Calculated properties

DFT-PBEsol gives GeBi2Se2Te2 [Imm2] a ΔHf of -0.16 eV atom⁻¹.
DFT-PBE predicts that MnP-type PdSi [#62] has a cell parameter a of 5.617 Å, a b of 3.460 Å, a cell length c of 6.193 Å, a density of 7.422 g/cm^3, a mean NN distance of 2.457 Å and a minimum distance from Si to its nearest neighbors of 2.457 Å. When it is measured, a = 5.617, b = 3.391, c = 6.153 Å (diffraction, on the paper's own axes) and the density is 7.69 g/cm³.
SevenNet-0 (machine-learned potential) predicts that Ba1 In2 O5 Sr1 [#9] has a lowest optical phonon frequency at Γ (imaginary shown as negative) of 73.28 cm^-1.
DFT-r2SCAN gives O8 Si3 Zr1 [#156] a calculated Eg^dir of 5.067 eV.